## CdNi2O3 [P-3m1, #164], start: HSE06
spin-polarised G0W0 from HSE06 (with PBE+U's spin-orbit coupling added) results
band gap by G0W0 from HSE06 with spin-orbit coupling: 2.64 eV
splitting of the conduction edge between the spins by G0W0 from HSE06 with spin-orbit coupling: 0.00 eV
margin from the conduction edge up to the lowest empty d level by G0W0 from HSE06 with spin-orbit coupling: 1.88 eV

## Na6ZnSe4 [P6_3mc, #186]
r2SCAN+rVV10 results
density: 3.29 g/cm³
cohesive energy: 2.95 eV/atom

## CsSiBO4 [Pnma, #62]
r2SCAN0 results
net moment: 0.00 μB per atom

## Ba2AuN [R-3m, #166]
r2SCAN+rVV10 results
volume: 27.5 Å³ per atom

## Sr2InTaO6 [R3]
r²SCAN results
theoretical band gap: 3.82 eV
lab value: Sr2InTaO6 (P21/c): band gap 3.84 eV (powder, diffuse reflectance)

## cubic perovskite CsCaCl3
r²SCAN results
volume: 31.6 Å³ per atom

## ReOCl3 [P4_2/mnm, #136]
r2SCAN+rVV10 results
bulk modulus: 34 GPa

## Cs2HgCoCl6 [Fm-3m, #225]
r2SCAN+rVV10 results
density: 4.61 g/cm³
energy above competing phases: 19 meV/atom
cohesive energy: 3.07 eV/atom